DFT results

Li2Lu2Pd2PbSi (R3m, no. 160) was studied in DFT (r2SCAN), where its C13 equals 49.42 GPa, its C33 equals 183.7 GPa, its C44 equals 35.12 GPa, its Poisson's ratio (Hill) equals 0.301, its polycrystalline longitudinal elastic wave velocity vl equals 3.960 km/s and its isotropic aggregate VS equals 2.111 km/s.
Cu4CoSi2S7 (C2) was studied in WC (remark: not the ground state), where its total magnetic moment per atom equals 0.21 μB per atom.
Within DFT (r2SCAN), SrTaNiAs2 (I-4m2) is found to have a V/N of 20.7 Å3/atom.
Within DFT (r2SCAN), Y5NiSe4 (I4/m, no. 87) is found to have a N(E) within ~0.2 eV of EF of 0.664 states/eV per atom, a VRH shear modulus G of 39.12 GPa, a VRH Young's modulus of 99.46 GPa, a C11 of 124.7 GPa, a C12 of 57.00 GPa and a C13 of 28.23 GPa.
Ta2Co3Cu (R-3m, no. 166) was studied in AM05 (remark: doubtful: it includes the strain energy of another functional's geometry), where its formation enthalpy equals -0.14 eV/atom.
CoAgAu5 (R3m) was studied in SevenNet-0 (machine-learned potential), where its C44 equals 12.24 GPa, its Poisson's ratio (Hill) equals 0.442, its polycrystalline longitudinal elastic wave velocity vl equals 2.876 km/s, its isotropic aggregate VS equals 0.925 km/s and its θD from the mean sound velocity equals 121.4 K.
Within PET-OMat-S (machine-learned potential), Ca2Pd4As3Sb (P-4m2, no. 115) (remark: without LO-TO splitting) is found to have a highest phonon wavenumber at q = 0 (without LO–TO splitting) of 227 cm^-1.
LuAgMo2O8 (P-3m1, no. 164) was studied in N12-SX, where its computed Eg equals 4.83 eV. As measured, LuAgMo2O8 (scheelite-type, I41/a) has a band gap of 3.08 eV.
Hf2ZrSnS8 (C2/m, no. 12) was studied in r2SCAN+D3(BJ), where its formation enthalpy equals -1.51 eV/atom.
V2MoSi (Ama2, no. 40) was studied in DFT (r2SCAN), where its V/N equals 13.4 Å3/atom.
Ni3Si (Pm-3m, no. 221) was studied in OFR2, where its V/N equals 10.4 Å3/atom.
Within LMBJ, Cs5AgAs2 (R-3m) is found to have a me* of 0.51 mₑ.
Ag4Ge2S4TeSe (Cm, no. 8) (biaxially strained by -2% in the (001) plane) was studied in evGW0@r2SCAN, where its computed Eg (direct) equals 1.439 eV.
Within DFT (r2SCAN), rhombohedral perovskite LaCuO3 (biaxially strained by +0.5% in the (0001) plane) is found to have a cell parameter a of 5.521 Å, a unit-cell edge length c of 13.12 Å, a calculated density of 7.208 g/cm3, a ⟨dNN⟩ of 2.058 Å, a minimum distance from La to its nearest neighbors of 2.473 Å and a maximum distance from La to its first-shell neighbors of 2.720 Å. When unstrained LaCuO3 (R-3c) is measured, a = 5.499, c = 13.217 Å (diffraction).
Si2C3 (Imma) (+2.4% biaxial strain in the (010) plane) was studied in HSE06+D3(BJ), where its energy relative to the unstrained structure equals 25.20 meV per atom and its average in-plane stress (σxx + σyy)/2 (tensile > 0) equals 15.49 GPa.
Within DFT-PBEsol, ScTi2Cr3 (P4/mmm) (remark: not the ground state) is found to have a calculated density of 5.583 g/cm3, a ⟨dNN⟩ of 2.639 Å, a cell parameter a of 3.061 Å, a unit-cell edge length c of 9.414 Å and an average Cr-site bond length (first coordination sphere) of 2.815 Å.
Sc2GeO5 (C2/c, no. 15) (+2% strain applied along the [010] axis) was studied in SG4, where its energy relative to the unstrained structure equals 2.587 meV per atom and its stress along the uniaxial loading direction (positive for tension) equals 3.464 GPa.
Ta5CN4 (R-3m, no. 166) (at 1.5 GPa) was studied in DFT (r2SCAN), where its N(E) within ~0.2 eV of EF equals 0.339 states/eV per atom.
BaCu4Se3 (Cmcm) was studied in DFT (r2SCAN), where its formation enthalpy equals -0.72 eV/atom.
Within AM05, Cs3RbOBr2 (Immm, no. 71) is found to have a V/N of 39.6 Å3/atom.
YRh2B2C (I4/mmm) (at 10 GPa) was studied in PET-OMat-S (machine-learned potential), where its lowest zone-center optical phonon frequency (negative if imaginary) equals 98.39 cm^-1.
Within RPA@r2SCAN, ScNiNS (P4/mmm, no. 123) is found to have a formation enthalpy of -0.97 eV/atom.
Within rev-vdW-DF2, ZnGa2GeO6 (P-6m2, no. 187) is found to have a formation enthalpy of -1.64 eV/atom.
Mo2FeGaN (P4/mmm, no. 123) (with the lattice vectors of Cr2FeGaN) was studied in DFT-PBEsol, where its C13 equals 282.0 GPa, its C33 equals 628.3 GPa, its C44 equals 149.7 GPa, its largest atomic spin magnetic moment equals 1.002 Bohr magnetons, its Poisson's ratio (Hill) equals 0.318 and its polycrystalline longitudinal elastic wave velocity vl equals 8.520 km/s.